Ta2Mn3O8 (C2/c); PBE+U; net magnetization: 0.00 Bohr magnetons per atom
Li6NBr3 (Fm-3m), external pressure of 12 GPa; GGA-PBEsol; lattice constant a: 8.172 Å; mass density: 3.595 g/cm³; mean NN distance: 2.063 Å; smallest first-neighbour distance of lithium: 1.791 Å; d_max from Li to its first coordination shell: 1.791 Å; volume strain εV: -22.09 % [experiment: Li6NBr3 (Fm-3m) at ambient pressure: a = 8.928 Å (powder X-ray diffraction)]